Calculations on ZrGeTe (No. 129) with DFT-PBE yield a modulus of rigidity (Hill average) of 30.99 GPa, an isotropic Young's modulus in the Voigt–Reuss–Hill (VRH) scheme of 73.44 GPa, a single-crystal elastic constant C11 of 162.9 GPa, a single-crystal elastic constant C12 of 47.92 GPa, a single-crystal elastic constant C13 of 38.39 GPa and a single-crystal elastic constant C33 of 19.27 GPa.
As measured, GaN (P63mc) has a shear modulus of 120 GPa (isotropic average), a Young's modulus of 294 GPa, a C11 of 390 GPa (wurtzite), a C12 of 129.2 GPa (wurtzite, single crystal, 303 K, resonant ultrasound spectroscopy with laser-Doppler interferometry) and a C13 of 106 GPa (single crystal, 300 K). Calculations on gallium mononitride with DFT-PBE yield a modulus of rigidity (Hill average) of 104.4 GPa, an isotropic Young's modulus in the Voigt–Reuss–Hill (VRH) scheme of 260.2 GPa, a single-crystal elastic constant C11 of 323.5 GPa, a single-crystal elastic constant C12 of 111.6 GPa and a single-crystal elastic constant C13 of 78.22 GPa.
With MACE-MPA-0 (machine-learned potential), we obtain for CrTaN2 (No. 187) a modulus of rigidity (Hill average) of 107.3 GPa, an isotropic Young's modulus in the Voigt–Reuss–Hill (VRH) scheme of 273.2 GPa, a single-crystal elastic constant C11 of 396.7 GPa, a single-crystal elastic constant C12 of 112.8 GPa, a single-crystal elastic constant C13 of 61.18 GPa and a single-crystal elastic constant C33 of 549.7 GPa.
In experiments on unstrained CuTi (amorphous), the Young's modulus is 96.7 GPa (293 K). With DFT-r2SCAN, we obtain for CuTi (No. 221) (using the ScCu cell parameters) a modulus of rigidity (Hill average) of 31.49 GPa, an isotropic Young's modulus in the Voigt–Reuss–Hill (VRH) scheme of 80.11 GPa, a single-crystal elastic constant C11 of 83.48 GPa, a single-crystal elastic constant C12 of 46.14 GPa, a single-crystal elastic constant C44 of 44.70 GPa and a largest local magnetic moment (spin contribution) of 0.769 Bohr magnetons.
With DFT-PBEsol, we obtain for KAl2Ga (F-43m) a modulus of rigidity (Hill average) of 4.86 GPa, an isotropic Young's modulus in the Voigt–Reuss–Hill (VRH) scheme of 13.99 GPa, a single-crystal elastic constant C11 of 56.76 GPa, a single-crystal elastic constant C12 of 29.63 GPa, a single-crystal elastic constant C44 of 2.03 GPa and a polycrystalline longitudinal sound velocity of 3.777 km s⁻¹.
With MACE-MPA-0 (machine-learned potential), we obtain for TaW2MoN4 (P-3m1) a modulus of rigidity (Hill average) of 184.4 GPa, an isotropic Young's modulus in the Voigt–Reuss–Hill (VRH) scheme of 483.1 GPa, a single-crystal elastic constant C11 of 655.7 GPa, a single-crystal elastic constant C12 of 337.2 GPa, a single-crystal elastic constant C13 of 257.9 GPa and a single-crystal elastic constant C33 of 793.3 GPa.
Calculations on PtFeSr (No. 74) with PET-OMat-S (machine-learned potential) yield a modulus of rigidity (Hill average) of 40.10 GPa and an isotropic Young's modulus in the Voigt–Reuss–Hill (VRH) scheme of 104.5 GPa.
Calculations on CoFeB2 (No. 38) with SevenNet-0 (machine-learned potential) yield a modulus of rigidity (Hill average) of 92.88 GPa, an isotropic Young's modulus in the Voigt–Reuss–Hill (VRH) scheme of 250.5 GPa, a Poisson's ratio (Voigt–Reuss–Hill average) of 0.348, a polycrystalline longitudinal sound velocity of 7.447 km s⁻¹, a vt (polycrystal) of 3.591 km s⁻¹ and a Debye temperature from elastic constants of 604.4 K.